Computed values

Crystal & Space group & Case & Theory & Remark & Result & measured \\
\hline
CsPb2F5 & I4/mmm & +1.6% uniaxial strain along [100] & DD-r2SCANH & - & computed direct gap E$_{g}$,dir 6.433 eV & - \\
3R-MoSe$_{2}$ & R3m & - & MN15-L & - & computed direct gap E$_{g}$,dir 1.516 eV & MoSe2 (P63/mmc): smallest direct gap 1.47 eV (single crystal, optical absorption) \\
ZrHf$_{2}$S$_{2}$Se$_{4}$ & C2/m & -2% (001) biaxial strain & rVV10 & - & computed direct gap E$_{g}$,dir 0.566 eV & - \\
SnMoS2Se2 & P-6m2 & - & HISS & - & computed direct gap E$_{g}$,dir 1.379 eV & - \\
Cd$_{2}$SSe & P$\bar{4}$m2 & - & DFT-HSE06 & - & computed direct gap E$_{g}$,dir 1.700 eV & - \\
KCl2F & P4/mmm & - & DD-r2SCANH & - & computed direct gap E$_{g}$,dir 5.748 eV & - \\
ZnCdSe$_{2}$ & P$\bar{4}$m2 & - & r2SCAN0 & - & computed direct gap E$_{g}$,dir 2.759 eV & ZnCdSe2 (alloy, F-43m): band gap 2.1 eV (experimental value quoted from Adachi's 2009 compilation) \\
Ba3Ti2O7 & I4/mmm & - & optB86b-vdW+U & - & computed direct gap E$_{g}$,dir 2.380 eV & - \\
Sc$_{2}$H$_{2}$IBr$_{3}$ & P3m1 & - & r2SCAN+D3(BJ) & - & computed direct gap E$_{g}$,dir 2.461 eV & - \\
GeSi3 & P3m1 & -1.2% biaxial strain in the (0001) plane & ωB97X & - & computed direct gap E$_{g}$,dir 5.953 eV & - \\
Sr4Ti3O10 & I4/mmm & +1.6% biaxial strain in the (110) plane & DFT-HSE06 & - & computed direct gap E$_{g}$,dir 3.578 eV & - \\
alpha-BeO & - & - & DFT-HSE06 & - & computed direct gap E$_{g}$,dir 9.523 eV & band gap 10.6 eV (wurtzite) \\
AgYSSe & Cmm2 & - & MGGAC & - & computed direct gap E$_{g}$,dir 1.651 eV & - \\
ScAgGeS$_{4}$ & I$\bar{4}$ & - & DFT-HSE06 & - & computed direct gap E$_{g}$,dir 2.837 eV & - \\
NbScSr$_{2}$O$_{6}$ & C2/m & - & DFT-HSE06 & - & computed direct gap E$_{g}$,dir 4.573 eV & - \\
Hf$_{2}$N$_{2}$Se & P6$_{3}$/mmc & - & DSH & - & computed direct gap E$_{g}$,dir 2.928 eV & - \\
CdPb$_{6}$Se$_{7}$ & I4/mmm & (110) in-plane biaxial strain of +1%, no out-of-plane cell relaxation & ωB97X & doubtful: the k-mesh, or the interpolation on it, may be too coarse & computed direct gap E$_{g}$,dir 7.767 eV & - \\
Ti$_{3}$Sr$_{2}$BaO$_{9}$ & P4/mmm & - & DFT-HSE06 & - & computed direct gap E$_{g}$,dir 3.585 eV & - \\
TeO$_{2}$ & Fdd2 & - & DFT-HSE06 & doubtful: it relaxed to a cell whose proportions differ from the given one's by over 8% & computed direct gap E$_{g}$,dir 5.358 eV & TeO2 (alpha-TeO2 (paratellurite), P41212): smallest direct gap 3.79 eV (powder, diffuse reflectance spectroscopy) \\
Zn$_{2}$Cd$_{3}$Te$_{5}$ & R3m & +3% uniaxial strain parallel to [11$\bar{2}$0] & vdW-DF-cx & - & computed direct gap E$_{g}$,dir 0.515 eV & Zn0.40Cd0.60Te (alloy, F-43m): band gap 1.84 eV (film, 4.5 K, exciton photoluminescence plus binding energy) \\
AuSr$_{2}$P & R3m & - & Hartree-Fock & - & computed direct gap E$_{g}$,dir 5.429 eV & - \\
ZnPb$_{4}$S$_{2}$Te$_{3}$ & R3m & - & DFT-HSE06 & - & computed direct gap E$_{g}$,dir 1.823 eV; hole effective mass (harmonic mean over directions) 1.111 m0 & - \\
FeBiTe & P21/c & - & DFT-PBEsol & doubtful: the gap is so narrow that the bands may be crossed or inverted & computed direct gap E$_{g}$,dir 0.392 eV & - \\
GaZn$_{2}$PN$_{4}$ & I$\bar{4}$ & - & M06-SX & - & computed direct gap E$_{g}$,dir 4.804 eV & - \\
LuHAt2 & P63/mmc & at 2 GPa & LDA (VWN) & - & computed direct gap E$_{g}$,dir 2.365 eV & - \\
Al$_{3}$InP$_{4}$ & P$\bar{4}$m2 & pressure: 0.5 GPa & DFT-HSE06 & - & computed direct gap E$_{g}$,dir 2.276 eV & - \\
Al$_{2}$BAs$_{3}$ & P3m1 & +3% (0001) biaxial strain & DFT-HSE06 & - & computed direct gap E$_{g}$,dir 0.924 eV & - \\
Sr$_{4}$SbBiO & I4mm & - & HISS & - & computed direct gap E$_{g}$,dir 1.939 eV & - \\
GaCuAg$_{2}$F$_{6}$ & C2/m & - & B1WC & - & computed direct gap E$_{g}$,dir 2.663 eV & - \\
Bi$_{2}$MgSrRb$_{2}$ & P$\bar{4}$m2 & - & LDA (VWN) & - & computed direct gap E$_{g}$,dir 0.402 eV & - \\
BiRb$_{2}$SbO$_{4}$ & C2 & -3% uniaxial strain parallel to [100] & DFT-PBEsol & - & computed direct gap E$_{g}$,dir 1.999 eV & - \\
Ge4SSeTe2 & R3m & -1% biaxial strain in the (0001) plane & DFT-HSE06 & - & computed direct gap E$_{g}$,dir 1.035 eV & - \\